DFT results

BaCaW2S6 (P4/mmm, no. 123), lattice parameters set to SrCaW2S6 values | DFT (PBE) (remark: doubtful) | near-Fermi-level density of states (DOS, window half-width ≈ 0.2 eV) 0.337 states/eV per atom
Cd3Ge (Fm-3m, no. 225) | DFT (PBEsol) (remark: doubtful) | near-Fermi-level density of states (DOS, window half-width ≈ 0.2 eV) 0.295 states/eV per atom | Fermi velocity averaged over the Fermi surface 8.557 10⁵ m/s
SnP (P-3m1) | r2SCAN+D3(BJ) | near-Fermi-level density of states (DOS, window half-width ≈ 0.2 eV) 0.182 states/eV per atom | Fermi velocity averaged over the Fermi surface 4.930 10⁵ m/s
SnGe (P63mc, no. 186), ε_[0001] = -1.2%, uniaxial | DFT (PBE) | near-Fermi-level density of states (DOS, window half-width ≈ 0.2 eV) 0.034 states/eV per atom
MnCo3 (P4/mmm), +2% biaxial strain in the (001) plane, other dimensions held | r2SCAN+rVV10 | near-Fermi-level density of states (DOS, window half-width ≈ 0.2 eV) 0.760 states/eV per atom | Fermi velocity averaged over the Fermi surface 2.905 10⁵ m/s | degree of spin polarisation around E_F -61.67 % | highest spin moment of any atom 3.412 μ_B; vs measured: unstrained Co0.75Mn0.25 (alloy, Fm-3m): ordered moment = 0.6 μB (for Co, average moment)
titanium aluminide (P-6m2, no. 187), (11-20)-plane biaxial strain: -0.8% | DFT (PBEsol) | near-Fermi-level density of states (DOS, window half-width ≈ 0.2 eV) 1.289 states/eV per atom | Fermi velocity averaged over the Fermi surface 2.910 10⁵ m/s | strain energy E_s 0.623 meV per atom | mean in-plane stress σ_∥ (positive = tensile) -0.791 GPa
MnFe5Sn2Ge2 (Cm, no. 8), ε_[100] = +2%, uniaxial | PBE+rVV10L | near-Fermi-level density of states (DOS, window half-width ≈ 0.2 eV) 0.550 states/eV per atom | degree of spin polarisation around E_F -3.26 % | highest spin moment of any atom 2.175 μ_B
TiTaC2 (Pmm2, no. 25) | DFT (PBE) | near-Fermi-level density of states (DOS, window half-width ≈ 0.2 eV) 0.807 states/eV per atom | Fermi velocity averaged over the Fermi surface 2.773 10⁵ m/s
MnZnPd2 (Pmmm, no. 47) | DFT (PBE) | near-Fermi-level density of states (DOS, window half-width ≈ 0.2 eV) 0.313 states/eV per atom | Fermi velocity averaged over the Fermi surface 6.300 10⁵ m/s | degree of spin polarisation around E_F -15.31 % | highest spin moment of any atom 3.887 μ_B
NbZr2CN2 (Immm, no. 71), lattice parameters set to HfZr2CN2 values | DFT (PBE) | near-Fermi-level density of states (DOS, window half-width ≈ 0.2 eV) 0.367 states/eV per atom
MoReS4, 2D sheet, ε_biax = +2% in plane | LDA (VWN) | near-Fermi-level density of states (DOS, window half-width ≈ 0.2 eV) 0.576 states/eV per atom
SnReSTe3 (P3m1), at 2 GPa | PBE+D3(BJ) | near-Fermi-level density of states (DOS, window half-width ≈ 0.2 eV) 0.527 states/eV per atom
ZrTaWSi6 (P2, no. 3) | DFT (PBE) | near-Fermi-level density of states (DOS, window half-width ≈ 0.2 eV) 0.303 states/eV per atom
TaNbNi2Al4 (Cm, no. 8), (001)-plane biaxial strain: +0.75% | DFT (PBEsol) | near-Fermi-level density of states (DOS, window half-width ≈ 0.2 eV) 0.764 states/eV per atom | strain energy E_s 0.715 meV per atom | mean in-plane stress σ_∥ (positive = tensile) 1.107 GPa
HfZr (P-6m2, no. 187) | DFT (PBEsol) | near-Fermi-level density of states (DOS, window half-width ≈ 0.2 eV) 0.908 states/eV per atom | Fermi velocity averaged over the Fermi surface 3.290 10⁵ m/s | energy relative to the CuPt-type phase -56.10 meV per atom
RuCo3Si4 (R3, no. 146), +5.4% [1-100]/[0001] shear strain | DFT (PBEsol) | near-Fermi-level density of states (DOS, window half-width ≈ 0.2 eV) 0.599 states/eV per atom | degree of spin polarisation around E_F -31.45 % | highest spin moment of any atom 0.241 μ_B | strain energy E_s 11.37 meV per atom | τ_shear 6.018 GPa
TiAl3 (Cmmm) | DFT-LDA | near-Fermi-level density of states (DOS, window half-width ≈ 0.2 eV) 0.568 states/eV per atom | Fermi velocity averaged over the Fermi surface 4.608 10⁵ m/s
HfPtSi2 (Pmc21, no. 26), (010)-plane biaxial strain: -1.2% | DFT (PBE) | near-Fermi-level density of states (DOS, window half-width ≈ 0.2 eV) 0.476 states/eV per atom | strain energy E_s 2.501 meV per atom | mean in-plane stress σ_∥ (positive = tensile) -2.039 GPa
AuZn (Pm-3m, no. 221), lattice parameters set to MnZn values | DFT (PBEsol) | near-Fermi-level density of states (DOS, window half-width ≈ 0.2 eV) 0.209 states/eV per atom | Fermi velocity averaged over the Fermi surface 15.03 10⁵ m/s
Ca2Cd3As3 (P4mm, no. 99), lattice parameters set to Ca2In3As3 values | DFT (PBEsol) | near-Fermi-level density of states (DOS, window half-width ≈ 0.2 eV) 0.452 states/eV per atom
Mg2AuGe (F-43m), on the lattice of Mg2CuGe | AM05 | near-Fermi-level density of states (DOS, window half-width ≈ 0.2 eV) 0.497 states/eV per atom | Fermi velocity averaged over the Fermi surface 7.984 10⁵ m/s
ScHgGe (F-43m, no. 216) | r2SCAN meta-GGA | near-Fermi-level density of states (DOS, window half-width ≈ 0.2 eV) 0.693 states/eV per atom | Fermi velocity averaged over the Fermi surface 4.493 10⁵ m/s
Ba2RuNbO6 (P4/mmm, no. 123), (110)-plane biaxial strain: +1.5% | DFT (PBEsol) | near-Fermi-level density of states (DOS, window half-width ≈ 0.2 eV) 0.312 states/eV per atom | degree of spin polarisation around E_F -18.71 % | highest spin moment of any atom 0.602 μ_B | strain energy E_s 5.877 meV per atom | mean in-plane stress σ_∥ (positive = tensile) 4.859 GPa
ScAl2 (Fd-3m), on the lattice of YAl2 | SCAN | near-Fermi-level density of states (DOS, window half-width ≈ 0.2 eV) 0.591 states/eV per atom